Task: estimate the HSE06+D3 result for Cu3TaTe2Se2 (Cmm2).
Answer: volume per atom 23 Å3/atom

Task: estimate the DFT-r2SCAN result for PtRh₃Ba₂ (R3̄m).
Answer: volume per atom 20 Å3/atom

Q: What does HSE06+D3 give for CdBi₂O₄ (R3̄m)?
A: The volume per atom is 17 Å3/atom.
As measured, CdBi2O4 (I41/amd) has a volume of 17.49 Å³/atom (293 K, diffraction).

Task: estimate the DFT-r2SCAN result for SmNiBC (P4/nmm).
Answer: volume per atom 13 Å3/atom

Q: What does r²SCAN+rVV10 give for TiTaS4 (C2/m)?
A: The volume per atom is 19 Å3/atom.

Q: What does DFT-r2SCAN give for Be₂ZnO₃ (Cmc2₁)?
A: The volume per atom is 8 Å3/atom.

Task: estimate the DFT-r2SCAN result for delafossite AgTmO₂.
Answer: volume per atom 16 Å3/atom

Task: estimate the DFT-r2SCAN result for VBa₂NaO₅ (P2₁/m).
Answer: volume per atom 17 Å3/atom